According to DFT (PBE), SnGeSiS6 (space group Cc, no. 9) has a mean atomic volume of 25.7 A^3/atom.
At the PET-OMAD-S (machine-learned potential) level, Ba3ZrRu2O9 (space group P63/mmc) (-3.6% biaxial strain in the (0001) plane) shows a mean atomic volume of 13.0 A^3/atom. Experiment gives unstrained Ba3ZrRu2O9 (P63/mmc) a volume of 13.76 Å³/atom (diffraction).
At the PBEsol+D3(BJ) level, aluminum indium nitride (Al5InN6) (space group P31m, no. 157) ((0001) biaxial strain, ε = +1.5%) shows a mean atomic volume of 11.2 A^3/atom.
According to GFN1-xTB (tight binding), Si5CGe4 (space group R3m, no. 160) ([0001] axis strained uniaxially by -2%) has a mean atomic volume of 20.4 A^3/atom.
At the revPBE level, hafnium nitride (HfN) (space group P6_3/mmc, no. 194) shows a mean atomic volume of 11.9 A^3/atom. In the lab, HfN (Fm-3m) shows a volume of 11.53 Å³/atom (diffraction).
According to MACE-MPA-0 (machine-learned potential), α-quartz SiO2 (space group P3_221, no. 154) ([0001] axis strained uniaxially by +2%) has a mean atomic volume of 13.6 A^3/atom. In the lab, unstrained SiO2 (P3221) shows a volume of 12.55 Å³/atom (diffraction).
At the DFT (PBEsol) level, MnHgSSe (space group P3m1) shows a mean atomic volume of 24.9 A^3/atom.
According to DFT-LDA, cobalt nickel silicide (CoNi3Si2) (space group Pmc2_1, no. 26) has a mean atomic volume of 10.3 A^3/atom.
According to GFN1-xTB (tight binding), WS2 (space group P63/mmc) (at 3 GPa) has a mean atomic volume of 16.3 A^3/atom. Measurements on WS2 (P63/mmc) at ambient pressure find a volume of 17.68 Å³/atom (diffraction).
At the DFT (PBEsol) level, magnesium zinc oxide (MgZn3O4) (space group P3m1, no. 156) ((0001) biaxial strain, ε = -1.2%) shows a mean atomic volume of 11.7 A^3/atom.
At the DFT (PBEsol) level, GeSi2C3 (space group P3m1, no. 156) shows a mean atomic volume of 11.3 A^3/atom.
According to DFT (PBE), Ga3NAs2 (space group P3m1, no. 156) has a mean atomic volume of 19.6 A^3/atom.
At the PET-OMat-S (machine-learned potential) level, the Li-Cd compound LiCd2 (space group P6/mmm, no. 191) shows a mean atomic volume of 21.3 A^3/atom.
According to DFT (PBEsol), SiGe (space group P-3m1, no. 164) has a mean atomic volume of 21.4 A^3/atom.
According to DFT (PBEsol), Ga2AlAs3 (space group Imm2) has a mean atomic volume of 23.1 A^3/atom.
According to SevenNet-l3i5 (machine-learned potential), defect chalcopyrite CdGa2Te4 (space group I-4, no. 82) has a mean atomic volume of 33.8 A^3/atom. When CdGa2Te4 (I-4) is measured, the volume is 31.32 Å³/atom (diffraction).
At the MACE-MPA-0+D3(BJ) (machine-learned potential) level, gallium aluminum phosphide (GaAl2P3) (space group P3m1, no. 156) shows a mean atomic volume of 20.2 A^3/atom.
At the DFT (PBE) level, Al2NP (space group R3m) shows a mean atomic volume of 15.3 A^3/atom.
At the DFT-LDA level, AlN (space group P63/mmc) shows a mean atomic volume of 8.3 A^3/atom. Measurements on AlN (P63mc) find a volume of 10.43 Å³/atom (diffraction).
At the DFT (PBE) level, platinum tin silicide (Pt2SnSi) (space group Pmc2_1, no. 26) shows a mean atomic volume of 18.3 A^3/atom.
At the PET-OMat-S (machine-learned potential) level, the W-Al compound WAl (space group P-6m2, no. 187) shows a mean atomic volume of 15.7 A^3/atom.
At the PET-OMat-S+D3(BJ) (machine-learned potential) level, AlIn3AsSb3 (space group R3m, no. 160) shows a mean atomic volume of 31.8 A^3/atom.
At the revPBE level, B1 ScN shows a mean atomic volume of 11.7 A^3/atom. Measurements on ScN (Fm-3m) find a volume of 10.94 Å³/atom (diffraction).
At the optB88-vdW level, 2H-WTe2 shows a mean atomic volume of 26.5 A^3/atom.